Within PBEsol+DMFT, MnTaMoIr in F-43m is found to have a highest long-lived on-site d-electron moment in the paramagnetic (PM) phase of 2.929 μ_B and a largest instantaneous d-shell magnetic moment of 3.272 μ_B. Fe4PtNi in P6/mmm, No. 191 was studied in r2SCAN+rVV10, where its net magnetic moment μ equals 2.02 Bohr magnetons per atom. C4H9NO2Se in P-1, No. 2 was studied in DD-r2SCANH, where its calculated minimum direct band gap equals 6.956 eV. wurtzite BeTe in P63mc, No. 186 was studied in PET-MAD-S 1.6 (machine-learned potential), where its G_VRH equals 36.42 GPa, its Hill-averaged Young's modulus equals 89.25 GPa, its elastic constant C11 equals 107.7 GPa, its elastic constant C12 equals 32.64 GPa, its elastic constant C13 equals 20.92 GPa and its elastic constant C33 equals 123.4 GPa. Ru3Ga2B2 in Cmmm, No. 65 (+3.6% uniaxial strain along [001]) was studied in r2SCAN, where its mean atomic volume equals 11.4 Å^3/atom. Within PBEsol+DMFT, CaLa2RhO6 in R-3, No. 148 (-2.25% biaxial strain in the (0001) plane) is found to have a highest long-lived on-site d-electron moment in the paramagnetic (PM) phase of 0.805 μ_B and a largest instantaneous d-shell magnetic moment of 1.398 μ_B. Fe5Al3 in Cmmm, No. 65 (+1.5% uniaxial strain along [001]) was studied in HSE06, where its calculated band gap equals 0.00 eV. Within rVV10, MoVS3Se in Pm, No. 6 is found to have a lowest optical phonon frequency at Γ (imaginary shown as negative) of 88.19 1/cm. CrPt6P in P4/mmm was studied in MACE-MPA-0 (machine-learned potential), where its G_VRH equals 55.39 GPa, its Hill-averaged Young's modulus equals 153.1 GPa, its elastic constant C11 equals 281.8 GPa, its elastic constant C12 equals 190.2 GPa, its elastic constant C13 equals 182.1 GPa and its elastic constant C33 equals 268.3 GPa. Within WC, RhCo3Ag3Pt in P-4m2, No. 115 is found to have a net magnetic moment μ of 0.84 Bohr magnetons per atom. Within HSE06, ordered MgPbP1.5As0.5 in C2, No. 5 is found to have a calculated band gap of 0.92 eV. Within r2SCAN, Cr3Ni in Pm-3n, No. 223 (+1% biaxial strain in the (001) plane) is found to have a mean density of states in a window of roughly ±0.2 eV centred on EF of 1.423 states/eV per atom, an E(ε) − E(0) of 3.675 meV atom⁻¹ and a mean in-plane normal stress in the tension-positive convention of 5.241 GPa. Fr3RbBrCl3 in Amm2 (on the lattice of Fr3KBrCl3) was studied in DD-r2SCANH, where its calculated minimum direct band gap equals 7.226 eV and its median optical excitation energy equals 13.67 eV. As measured, NbSi2 (P6222) has a shear modulus of 153.2 GPa (single crystal, resonant ultrasound spectroscopy), a Young's modulus of 362.8 GPa (single crystal, resonant ultrasound spectroscopy) and a Poisson's ratio of 0.18 (295 K, resonant ultrasound). Within PET-OMat-S (machine-learned potential), C40 NbSi2 is found to have a G_VRH of 122.9 GPa, a Hill-averaged Young's modulus of 297.5 GPa, a relative energy E_rel (reference: P6422 structure) of -0.34 meV atom⁻¹, a ν_VRH of 0.210, a longitudinal acoustic velocity (polycrystalline average) of 7.753 km s⁻¹ and a transverse acoustic velocity vT in polycrystalline form of 4.696 km s⁻¹. In6O in R-3m, No. 166 was studied in PET-OMAD-S (machine-learned potential) (remark: without LO-TO splitting), where its maximum zone-center phonon frequency (no LO-TO splitting) equals 473 1/cm. Co3GaAl2In in C2/m, No. 12 (-3% biaxial strain in the (001) plane) was studied in PET-OMat-S (machine-learned potential), where its mean atomic volume equals 13.7 Å^3/atom.